{"formula": "Zr2Be", "sg": "I4/mmm", "xc": "PBE", "volume per atom [Å^3/atom]": 18.5}
{"formula": "Li4CuSbO5", "sg": "C2/m", "xc": "r2SCAN", "formation energy [eV per atom]": -1.78}
{"formula": "ordered InSe0.5S0.5", "sg": "Pmma", "xc": "HSE06", "theoretical band gap Eg [eV]": 0.46}
{"formula": "K2AgBi", "sg": "Cmcm", "xc": "HSE06", "volume per atom [Å^3/atom]": 36.6, "expt.": "K2AgBi (C2221): volume 35.01 Å³/atom (diffraction)"}
{"formula": "Bi2ScAlO6", "sg": "R3", "xc": "r2SCAN", "remark": "without LO-TO splitting", "highest phonon wavenumber at q = 0 (without LO–TO splitting) [cm^-1]": 714}
{"formula": "LaTbO3", "sg": "P3m1", "xc": "a learned potential, quasi-harmonic to first order, on a structure that the potential relaxed and DFT didn't", "mean linear thermal expansivity at 300 K calculated with a machine-learned force field (MLFF) [10⁻⁶/K]": 11.1, "mean linear thermal expansion coefficient from 300 to 1000 K predicted by a machine-learning potential [10⁻⁶/K]": 12.1, "thermodynamic Grüneisen parameter at 300 K computed with a machine-learned interatomic potential": 1.80, "thermal pressure coefficient αK_T at 300 K (MLIP) [MPa/K]": 4.19, "MLIP-predicted coefficient of thermal expansion αa at 300 K [10⁻⁶/K]": 8.2, "linear thermal expansion coefficient along the b axis at 300 K from a machine-learned potential [10⁻⁶/K]": 8.2}
{"formula": "YbAuHg", "sg": "P-62m", "xc": "r2SCAN", "volume per atom [Å^3/atom]": 22.9}
{"formula": "Zr5Ge3B", "sg": "C2/m", "xc": "r2SCAN", "net magnetic moment μ [μB per atom]": 0.00}
{"formula": "Mn2Cu4InSn", "sg": "R-3m", "xc": "r2SCAN", "volume per atom [Å^3/atom]": 14.8}
{"formula": "wolframite-type gallium tantalate", "xc": "r²SCAN, averaged at 300 K", "average hole effective mass [m0]": 2.68}
{"formula": "NiSbTe", "sg": "P3m1", "xc": "PBE", "volume per atom [Å^3/atom]": 23.0}
{"formula": "Rh3Sn4", "sg": "I41/a", "xc": "r2SCAN", "√⟨v_F²⟩ [10⁵ m/s]": 3.40}
{"formula": "Sr2SiS3F2", "sg": "Pnma", "xc": "HSE06", "theoretical band gap Eg [eV]": 4.48}
{"formula": "BeCN2", "sg": "Pc", "xc": "r2SCAN", "theoretical density [g cm⁻³]": 2.19, "cohesive energy Ec [eV per atom]": 5.84}
{"formula": "Ba2LuBiO6", "sg": "R-3", "xc": "HSE06", "theoretical band gap Eg [eV]": 3.58}
{"formula": "BaCu2Sb2", "sg": "I4/mmm", "xc": "r²SCAN+rVV10", "theoretical density [g cm⁻³]": 7.09, "energy relative to the most stable decomposition products [meV per atom]": 37, "cohesive energy Ec [eV per atom]": 3.74, "electronic DOS g(EF) [per eV per atom]": 0.36}
{"formula": "TaAu4", "sg": "I4/mmm", "xc": "r2SCAN", "theoretical band gap Eg [eV]": 0.00}
{"formula": "Ga4GeSiS4", "sg": "R3m", "xc": "r²SCAN+rVV10", "formation energy [eV per atom]": -0.59}
{"formula": "AcAsO4", "sg": "I41/a", "xc": "r2SCAN", "electronic dielectric permittivity εel (r2SCAN meta-GGA)": 3.51}
{"formula": "NaSc(SO4)2", "sg": "P3", "xc": "r²SCAN+rVV10", "low-frequency dielectric constant": 7.4}
{"formula": "ordered Cs0.5Na0.5As", "sg": "C2221", "xc": "HSE06", "theoretical band gap Eg [eV]": 0.56}
{"formula": "Hg2Zn2(SO4)3", "sg": "C2/c", "xc": "r2SCAN", "theoretical density [g cm⁻³]": 5.23, "energy relative to the most stable decomposition products [meV per atom]": 44, "cohesive energy Ec [eV per atom]": 3.80}
{"formula": "PbNb2CCl2", "sg": "P-3m1", "xc": "r²SCAN+rVV10", "fraction of incident solar radiation absorbed by a flat surface [%]": 43, "−ε′/ε″ (633 nm)": 0.16, "633 nm reflectivity [%]": 53}
{"formula": "Na2SO4·H2O", "sg": "P1", "xc": "PBEsol", "theoretical density [g cm⁻³]": 1.99}